Calculations on TaNb3AsSb3 in Pmm2 with PET-OMat-S (machine-learned potential) yield a softest optical mode frequency at q = 0 (negative if unstable) of 52.30 cm-1.
Calculations on PbGe4S2Se3 in R3m with PBEsol (remark: without LO-TO splitting) yield a top zone-centre optical mode of 241 cm-1.
Calculations on ScAg2Sb in P4/mmm with OFR2 yield an electronic density of states near the Fermi level (within about 0.2 eV) of 0.320 states/eV per atom and a mean Fermi speed of 5.407 10⁵ m/s.
Calculations on TaNb3 in P4/nmm (on the lattice of TaW3) with r2SCAN yield an average nearest-neighbor distance ⟨dNN⟩ of 2.761 angstrom and an average distance from the Nb site to its first coordination shell of 2.853 angstrom.
With r2SCAN, we obtain for AgZnVS2O2 in C2 a calculated energy gap of 1.34 eV.
Calculations on CuHg2InS4 in Cm with HISS yield a calculated minimum direct band gap of 1.224 eV and a harmonic mean of the directional hole effective masses of 0.415 m0.
With PET-OMat-S (machine-learned potential), we obtain for Hf3RuCd2 in P4/mmm a Voigt–Reuss–Hill shear modulus of 37.81 GPa, a modulus of elasticity (Hill average) of 101.4 GPa, a C11 of 170.3 GPa, a C12 of 81.60 GPa, a C13 of 88.44 GPa and a C33 of 114.1 GPa.
Calculations on Cd2Mg2STe3 in P3m1 with PET-MAD-S 1.6 (machine-learned potential) yield a K0 of 40 GPa.
With PET-OMAD-S (machine-learned potential), we obtain for SnPbSi2O8 in Cmmm a K0 of 218 GPa.
With PET-OMAD-S (machine-learned potential), we obtain for SrInZn2Ga in Imm2 an E_form of -0.34 eV/atom.
Calculations on Ga3AlP2Sb2 in P3m1 with SevenNet-0 (machine-learned potential) yield a C44 of 13.64 GPa, a VRH Poisson's ratio of 0.338, a Vickers hardness HV from an empirical formula of 2.796 GPa, a longitudinal wave velocity of the polycrystalline aggregate of 4.094 km s⁻¹, a speed of sound (shear waves, polycrystal) of 2.026 km s⁻¹ and a Debye temperature (elastic) of 231.8 K.
Calculations on MgZrRuAu in P4mm with LDA yield an electronic density of states near the Fermi level (within about 0.2 eV) of 0.555 states/eV per atom and a mean Fermi speed of 4.138 10⁵ m/s.
Calculations on SrCa3Te2S2 in Cmmm (+0.75% equibiaxial strain in (001)) with PBEsol yield a cell volume per atom of 28.4 Å³ per atom.
With PBEsol, we obtain for Bi2Ti4O11 (bismuth tetratitanate) in C2/m (+1% strain applied along the [010] axis) a cell volume per atom of 12.1 Å³ per atom. When unstrained Bi2Ti4O11 (C2/m) is measured, the volume is 12.24 Å³/atom (diffraction).
Calculations on LaNi2P2 in I4/mmm (+2% biaxial strain in the (001) plane, other dimensions held) with r²SCAN+SOC yield a calculated energy gap of 0.00 eV. Experimentally, unstrained LaNi2P2 (I4/mmm) has a band gap of 0 eV (a metal, no gap).
Calculations on Hf2ZrSe5Te in Cm with SOGGA (remark: doubtful: it includes the strain energy of another functional's geometry) yield an E_form of -1.21 eV/atom.
Calculations on Sn2Si7C in R3m (+0.75% biaxial strain in the (0001) plane) with PBEsol yield a softest optical mode frequency at q = 0 (negative if unstable) of 47.48 cm-1.
Calculations on Nb2Al in I4/mmm with PBEsol+DMFT yield a largest paramagnetic-state d-shell local moment at long times of 0.138 μB, a highest instantaneous on-site magnetic moment of the d electrons of 1.748 μB and a quasi-particle mass in units of the bare band mass of 1.114.
With HSE06+D3(BJ), we obtain for TaPtSe3Te in Cm a calculated energy gap of 0.00 eV.
With HSE06, we obtain for BaCdAg2Zn in F222 an E_form of -0.19 eV/atom.
With HSE06, we obtain for wurtzite cadmium telluride a calculated minimum direct band gap of 1.540 eV. Experiment gives CdTe (P63mc) a band gap of 1.47 eV (film, UV-Vis absorption).
Calculations on CdS (cadmium sulfide) in R3m with HSE06 yield a calculated minimum direct band gap of 2.158 eV. Measurements on CdS (P63mc) find a band gap of 2.42 eV.
With PET-MAD-S 1.6 (machine-learned potential), we obtain for Ba2Li3Ge in R-3m (remark: doubtful: it relaxed to a cell whose proportions differ from the given one's by over 8%; without LO-TO splitting) a top zone-centre optical mode of 315 cm-1.
Calculations on Zr2Co2NiIr in C2/m with PBEsol yield a Debye temperature (elastic) of 422.8 K.